DFT results

PBEsol gives Co4WTa (space group P-3m1) a second-order elastic constant C44 of 96.54 GPa, a Poisson's ratio (Hill) of 0.308, a polycrystalline longitudinal sound velocity of 5.801 km s⁻¹, an isotropic aggregate VS of 3.058 km s⁻¹ and a Debye temperature derived from elastic moduli of 445.8 K.
SevenNet-l3i5 (machine-learned potential) gives PbCo4Mn3 (space group P4/mmm) (remark: doubtful: it relaxed to a cell whose proportions differ from the given one's by over 8%) a second-order elastic constant C44 of 123.3 GPa, a Poisson's ratio (Hill) of 0.315, a polycrystalline longitudinal sound velocity of 4.625 km s⁻¹, an isotropic aggregate VS of 2.405 km s⁻¹ and a Debye temperature derived from elastic moduli of 338.3 K.
HSE06 gives rocksalt InAs (on the lattice of InP) a second-order elastic constant C44 of 23.49 GPa, a Poisson's ratio (Hill) of 0.342, a polycrystalline longitudinal sound velocity of 4.745 km s⁻¹, an isotropic aggregate VS of 2.328 km s⁻¹ and a Debye temperature derived from elastic moduli of 284.1 K. In the lab, unstrained InAs (F-43m) shows a Poisson's ratio of 0.3, a longitudinal speed of sound of 4.28 km/s and a transverse speed of sound of 2.35 km/s. In the lab, unstrained InAs (sphalerite, F-43m) shows a Debye temperature of 249 K (0 K).
r²SCAN predicts that Lu2C (space group P-3m1) (remark: doubtful) has a second-order elastic constant C44 of 7.13 GPa.
MACE-MPA-0 (machine-learned potential) gives IrLiTlCl6 (space group P312) (remark: doubtful: it relaxed to a cell whose proportions differ from the given one's by over 8%) a second-order elastic constant C44 of 5.91 GPa, a Poisson's ratio (Hill) of 0.296, a polycrystalline longitudinal sound velocity of 2.224 km s⁻¹, an isotropic aggregate VS of 1.196 km s⁻¹ and a Debye temperature derived from elastic moduli of 129.1 K.
MACE-MPA-0 (machine-learned potential) predicts that Zr2Fe2GeSb (space group I-42d) has a second-order elastic constant C44 of 48.32 GPa, a Poisson's ratio (Hill) of 0.314, a polycrystalline longitudinal sound velocity of 5.261 km s⁻¹, an isotropic aggregate VS of 2.738 km s⁻¹ and a Debye temperature derived from elastic moduli of 347.3 K.
MACE-MPA-0 (machine-learned potential) predicts that In5ScCu2P4S4 (space group I-42m) has a second-order elastic constant C44 of 27.38 GPa, a Poisson's ratio (Hill) of 0.347, a polycrystalline longitudinal sound velocity of 4.516 km s⁻¹, an isotropic aggregate VS of 2.184 km s⁻¹ and a Debye temperature derived from elastic moduli of 252.7 K.
SevenNet-l3i5 (machine-learned potential) gives NiMn4 (space group I4/m) a second-order elastic constant C44 of 142.5 GPa, a Poisson's ratio (Hill) of 0.368, a polycrystalline longitudinal sound velocity of 6.835 km s⁻¹, an isotropic aggregate VS of 3.121 km s⁻¹ and a Debye temperature derived from elastic moduli of 470.9 K.
MACE-MPA-0 (machine-learned potential) gives PdIrScB2 (space group I-4m2) a second-order elastic constant C44 of 79.78 GPa, a Poisson's ratio (Hill) of 0.327, a polycrystalline longitudinal sound velocity of 5.511 km s⁻¹, an isotropic aggregate VS of 2.795 km s⁻¹ and a Debye temperature derived from elastic moduli of 404.5 K.
PET-OMat-S (machine-learned potential) gives Zr2Co2Ag (space group P4/mbm) a second-order elastic constant C44 of 48.44 GPa, a Poisson's ratio (Hill) of 0.345, a polycrystalline longitudinal sound velocity of 4.777 km s⁻¹, an isotropic aggregate VS of 2.326 km s⁻¹ and a Debye temperature derived from elastic moduli of 305.8 K.
PBEsol+D3(BJ) gives CClN (space group I4mm) (at 1.5 GPa) a second-order elastic constant C44 of -3.43 GPa.
MACE-MPA-0 (machine-learned potential) predicts that GaRh2W (space group I4/mmm) has a second-order elastic constant C44 of 89.09 GPa, a Poisson's ratio (Hill) of 0.354, a polycrystalline longitudinal sound velocity of 5.319 km s⁻¹, an isotropic aggregate VS of 2.527 km s⁻¹ and a Debye temperature derived from elastic moduli of 347.1 K.
SevenNet-0 (machine-learned potential) predicts that Rh3ReCa2 (space group R-3m) has a second-order elastic constant C44 of 24.08 GPa, an ω_max(Γ) of the simulation cell of 202.9 cm^-1, a Poisson's ratio (Hill) of 0.401, a polycrystalline longitudinal sound velocity of 4.452 km s⁻¹, an isotropic aggregate VS of 1.809 km s⁻¹ and a Debye temperature derived from elastic moduli of 230.3 K.
PET-OMat-S (machine-learned potential) predicts that YTa4Mn5 (space group P4/mmm) has a second-order elastic constant C44 of 54.52 GPa, a Poisson's ratio (Hill) of 0.307, a polycrystalline longitudinal sound velocity of 4.737 km s⁻¹, an isotropic aggregate VS of 2.500 km s⁻¹ and a Debye temperature derived from elastic moduli of 336.3 K.
r²SCAN predicts that AlCuFe2C (space group P4/mmm) (remark: doubtful) has a second-order elastic constant C44 of 64.66 GPa, an orbital magnetic moment of the most magnetic element of 0.036 μB, a Poisson's ratio (Hill) of 0.304, a polycrystalline longitudinal sound velocity of 6.681 km s⁻¹, an isotropic aggregate VS of 3.545 km s⁻¹ and a Debye temperature derived from elastic moduli of 528.1 K.
MACE-MPA-0 (machine-learned potential) predicts that InAlMgSiO6 (space group R3) has a second-order elastic constant C44 of 79.53 GPa, a Poisson's ratio (Hill) of 0.269, a polycrystalline longitudinal sound velocity of 7.899 km s⁻¹, an isotropic aggregate VS of 4.438 km s⁻¹ and a Debye temperature derived from elastic moduli of 684.3 K.
PET-OMat-S (machine-learned potential) predicts that Cu2Ir3 (space group R-3m) has a second-order elastic constant C44 of 84.81 GPa, a Poisson's ratio (Hill) of 0.297, a polycrystalline longitudinal sound velocity of 4.809 km s⁻¹, an isotropic aggregate VS of 2.582 km s⁻¹ and a Debye temperature derived from elastic moduli of 359.0 K.
PBEsol predicts that AgGdS2 (space group R-3m) has a second-order elastic constant C44 of 9.87 GPa, a maximum atom-resolved spin moment of 6.745 μB, a Poisson's ratio (Hill) of 0.384, a polycrystalline longitudinal sound velocity of 3.922 km s⁻¹, an isotropic aggregate VS of 1.704 km s⁻¹ and a Debye temperature derived from elastic moduli of 209.3 K.
rigid-ion Morse (force field) gives ZrSrO3 (space group R-3) a second-order elastic constant C44 of 46.90 GPa, a Poisson's ratio (Hill) of 0.315, a polycrystalline longitudinal sound velocity of 6.059 km s⁻¹, an isotropic aggregate VS of 3.148 km s⁻¹ and a Debye temperature derived from elastic moduli of 421.2 K. As measured, ZrSrO3 (Pnma) has a Poisson's ratio of 0.25.
SevenNet-l3i5 (machine-learned potential) gives Y4CGe2 (space group I4/mmm) a second-order elastic constant C44 of 23.61 GPa, a Poisson's ratio (Hill) of 0.281, a polycrystalline longitudinal sound velocity of 4.886 km s⁻¹, an isotropic aggregate VS of 2.695 km s⁻¹ and a Debye temperature derived from elastic moduli of 310.1 K.
SevenNet-l3i5 (machine-learned potential) predicts that Sn6AuCu (space group R-3) has a second-order elastic constant C44 of 4.77 GPa, a Poisson's ratio (Hill) of 0.450, a polycrystalline longitudinal sound velocity of 2.654 km s⁻¹, an isotropic aggregate VS of 0.800 km s⁻¹ and a Debye temperature derived from elastic moduli of 92.43 K.
PET-OMat-S (machine-learned potential) predicts that Al4PdSc5 (space group P4/mmm) (on the lattice of Sc5PdGa4) has a second-order elastic constant C44 of 76.80 GPa and a Poisson's ratio (Hill) of 0.300.
HISS predicts that CuRhSc2 (space group Fm-3m) has a second-order elastic constant C44 of 43.74 GPa, a Poisson's ratio (Hill) of 0.344, a polycrystalline longitudinal sound velocity of 5.293 km s⁻¹, an isotropic aggregate VS of 2.579 km s⁻¹ and a Debye temperature derived from elastic moduli of 336.3 K.
PET-OMat-S (machine-learned potential) predicts that LiAu5 (space group P-62m) has a second-order elastic constant C44 of 19.09 GPa, a Poisson's ratio (Hill) of 0.411, a polycrystalline longitudinal sound velocity of 2.924 km s⁻¹, an isotropic aggregate VS of 1.135 km s⁻¹ and a Debye temperature derived from elastic moduli of 148.0 K.
MACE-MPA-0+D3(BJ) (machine-learned potential) predicts that ZnCd2Mg3O6 (space group P3m1) has a second-order elastic constant C44 of 17.53 GPa, a Poisson's ratio (Hill) of 0.391, a polycrystalline longitudinal sound velocity of 5.492 km s⁻¹, an isotropic aggregate VS of 2.327 km s⁻¹ and a Debye temperature derived from elastic moduli of 330.3 K.
MACE-MPA-0 (machine-learned potential) gives RuNbN (space group P4/nmm) a second-order elastic constant C44 of 83.16 GPa, a Poisson's ratio (Hill) of 0.356, a polycrystalline longitudinal sound velocity of 6.507 km s⁻¹, an isotropic aggregate VS of 3.079 km s⁻¹ and a Debye temperature derived from elastic moduli of 448.6 K.
PET-OMat-S (machine-learned potential) predicts that V2IrNi2Si4 (space group P3m1) has a second-order elastic constant C44 of 67.08 GPa, a Poisson's ratio (Hill) of 0.375, a polycrystalline longitudinal sound velocity of 5.740 km s⁻¹, an isotropic aggregate VS of 2.570 km s⁻¹ and a Debye temperature derived from elastic moduli of 354.7 K.
PET-OMAD-S (machine-learned potential) gives YInK2I6 (space group R3) a second-order elastic constant C44 of 5.89 GPa, a Poisson's ratio (Hill) of 0.361, a polycrystalline longitudinal sound velocity of 2.089 km s⁻¹, an isotropic aggregate VS of 0.973 km s⁻¹ and a Debye temperature derived from elastic moduli of 91.98 K.
MACE-MPA-0 (machine-learned potential) predicts that Cr4W (space group I4/m) has a second-order elastic constant C44 of 84.16 GPa, a Poisson's ratio (Hill) of 0.319, a polycrystalline longitudinal sound velocity of 6.285 km s⁻¹, an isotropic aggregate VS of 3.241 km s⁻¹ and a Debye temperature derived from elastic moduli of 461.6 K.
SevenNet-0 (machine-learned potential) predicts that ZnNi2AgSc4 (space group R-3m) has a second-order elastic constant C44 of 14.12 GPa, a Poisson's ratio (Hill) of 0.408, a polycrystalline longitudinal sound velocity of 4.250 km s⁻¹, an isotropic aggregate VS of 1.678 km s⁻¹ and a Debye temperature derived from elastic moduli of 217.7 K.
PET-OMat-S (machine-learned potential) gives NbNi2Al (space group P4/mmm) a second-order elastic constant C44 of 120.0 GPa, a Poisson's ratio (Hill) of 0.297, a polycrystalline longitudinal sound velocity of 6.128 km s⁻¹, an isotropic aggregate VS of 3.293 km s⁻¹ and a Debye temperature derived from elastic moduli of 463.8 K. In the lab, NbNi2Al (Fm-3m) shows a Debye temperature of 280 K (calorimetric, low-temperature specific heat).
r²SCAN predicts that SnCoLa (space group P4/nmm) (remark: doubtful) has a second-order elastic constant C44 of 19.91 GPa, an orbital magnetic moment of the most magnetic element of 0.086 μB and a Poisson's ratio (Hill) of 0.259.